Simulation summary

GaInSb<sub>2</sub> (space group P3m1, No. 156) by DFT (LDA) (remark: doubtful) -> elastic constant C44 21.59 GPa, Poisson's ratio (Hill average) 0.280, Vickers hardness (empirical estimate) 3.860 GPa, longitudinal speed of sound in a polycrystal 3.805 km/s, transverse speed of sound in a polycrystal 2.103 km/s, elastic Debye temperature 222.7 K
Ta (space group Im-3m, No. 229) by DFT (PBE) -> elastic constant C44 76.48 GPa, Poisson's ratio (Hill average) 0.350, longitudinal speed of sound in a polycrystal 4.150 km/s, transverse speed of sound in a polycrystal 1.993 km/s, elastic Debye temperature 253.3 K; vs measured: C44 = 82 GPa (bcc), Poisson's ratio = 0.34 (polycrystal, 295 K), longitudinal speed of sound = 4240 m/s, or 4.24 km/s (bcc (A2)), transverse speed of sound = 2036 m/s, or 2.036 km/s (293 K), Debye temperature = 230 K (calorimetric, low temperature)
PbZnTe2 (space group R-3m) by PET-OMAD-S (machine-learned potential) -> elastic constant C44 21.29 GPa, Poisson's ratio (Hill average) 0.339, longitudinal speed of sound in a polycrystal 3.031 km/s, transverse speed of sound in a polycrystal 1.495 km/s, elastic Debye temperature 165.5 K
CaNPTi (space group R3m, No. 160) by PET-OMAD-S (machine-learned potential) -> elastic constant C44 99.42 GPa, Poisson's ratio (Hill average) 0.291, longitudinal speed of sound in a polycrystal 7.343 km/s, transverse speed of sound in a polycrystal 3.984 km/s, elastic Debye temperature 543.5 K